When scheelite-type SrMoO4 (I41/a) is calculated with Boltzmann equation in r²SCAN, the relative coherence contribution to the lattice thermal conductivity at 300 K (BTE, r2SCAN) is 7.44 %, the ratio of largest to smallest principal lattice thermal conductivity at 300 K from the phonon Boltzmann equation at the r²SCAN level is 1.17, the κ_lat along the lowest-conductivity axis (T = 300 K, r²SCAN) is 3.32 W/m-K, the mean relative phonon linewidth at 300 K (BTE, r2SCAN) is 2.12 % and the Tr(κ_L)/3 at 300 K from DFT (r2SCAN) and the Boltzmann transport equation is 3.70 W/m-K. In the lab, SrMoO4 (I41/a) shows a thermal conductivity of 4.2 W/(m K) (in the basal plane, 300 K).